r²SCAN+D3(BJ) gives Bi1 S1 Sb1 Se1 Te1 [Cm, no. 8] a calculated lowest direct band-gap energy E_dir of 0.448 eV.

r²SCAN+rVV10 gives Ba1 Ga2 O6 Pb1 [R-3, no. 148] a calculated lowest direct band-gap energy E_dir of 2.906 eV.

When Ba0.5Sr0.5MoO4 (alloy, I41/a) is measured, the band gap is 4.71 eV (nanostructure, UV-visible absorption). HSE06 gives ordered Ba0.5Sr0.5MoO4 [Pm, no. 6] (+1.6% biaxial strain in the (100) plane, other dimensions held) a calculated lowest direct band-gap energy E_dir of 5.689 eV, an E_strain of 2.537 meV/atom and a mean biaxial stress (tension positive) of 1.476 GPa.

optB88-vdW predicts that MgCd4S5 [R3m] (-1.2% biaxial strain in the (11-20) plane) has a calculated lowest direct band-gap energy E_dir of 1.238 eV.

BLYP gives C2 Hf1 Si1 [P3m1, no. 156] (+1% uniaxial strain along [0001], other dimensions held) a calculated lowest direct band-gap energy E_dir of 1.359 eV.

Measurements on unstrained F1 N1 Th1 (R-3m) find a band gap of 3.0 eV (approximate experimental value). DD-RSH-CAM predicts that F1 N1 Th1 [R-3m, no. 166] (+0.75% biaxial strain in the (0001) plane) has a calculated lowest direct band-gap energy E_dir of 4.251 eV.

HSE06 gives ordered Mg0.5Cd0.5S [R3m, no. 160] (+0.5% uniaxial strain along [0001]) a calculated lowest direct band-gap energy E_dir of 2.949 eV.

PBEsol predicts that Be2 Cd3 Te5 [I-4m2, no. 119] has a calculated lowest direct band-gap energy E_dir of 1.333 eV.

HSE06 gives Al2 In1 P2 Sb1 [Cm, no. 8] (+1.2% uniaxial strain along [100]) a calculated lowest direct band-gap energy E_dir of 1.699 eV.

HSE06 predicts that AgPbP [R3m] has a calculated lowest direct band-gap energy E_dir of 1.082 eV.

HSE06 gives Cs2SnClBr5 [I4mm] a calculated lowest direct band-gap energy E_dir of 2.802 eV.

HSE12s predicts that S1 Se4 Sn1 Zn4 [R3m, no. 160] has a calculated lowest direct band-gap energy E_dir of 1.288 eV and a hole effective mass (harmonic mean over directions) of 0.451 m₀.

GLLB-SC gives Ca2MgS3 [P-3m1] a calculated lowest direct band-gap energy E_dir of 5.531 eV.

B1WC predicts that Cs2MoO2S2 [C2/c] (-3.6% biaxial strain in the (001) plane) has a calculated lowest direct band-gap energy E_dir of 3.403 eV.

In the lab, unstrained Ag2 Cd1 Ge1 S4 (orthorhombic, Pna2_1, Pna21) shows a band gap of 2.32 eV. B3LYP gives Ag2 Cd1 Ge1 S4 [I-42m, no. 121] (-2% uniaxial strain along [100]) a calculated lowest direct band-gap energy E_dir of 1.929 eV.

GW (G₀W₀@r²SCAN) predicts that Mn2GeS4 [I-42m] (on the lattice of Mn2GeSe4) has a calculated lowest direct band-gap energy E_dir of 3.453 eV.

HSE12s gives MgZnS2 [I-42d] a calculated lowest direct band-gap energy E_dir of 4.060 eV.

M06-SX predicts that Ca1 Ga2 Te4 [P-42m, no. 111] has a calculated lowest direct band-gap energy E_dir of 1.538 eV.

HSE06 gives Ca1 F6 Rb2 Zn1 [Fm-3m, no. 225] (on the lattice of Rb2CaCdF6) a calculated lowest direct band-gap energy E_dir of 7.879 eV.

DSH predicts that Al3PAs2 [P3m1] (+1% uniaxial strain along [1-100]) has a calculated lowest direct band-gap energy E_dir of 3.027 eV.

HSE06 predicts that ordered In0.4Al0.4Ga0.2Sb0.8As0.2 [Imm2, no. 44] has a calculated lowest direct band-gap energy E_dir of 0.675 eV and a hole effective mass (harmonic mean over directions) of 0.115 m₀.

HSE06 gives Hg1 K2 Se4 Si1 [I-42m, no. 121] (+2.4% uniaxial strain along [001], other dimensions held) a calculated lowest direct band-gap energy E_dir of 2.668 eV.

PBEsol predicts that LiYPtSi [F-43m] has a calculated lowest direct band-gap energy E_dir of 1.520 eV.

PBE0 gives Sc2InGaN4 [Amm2] (-2.4% uniaxial strain along [100]) a calculated lowest direct band-gap energy E_dir of 3.748 eV.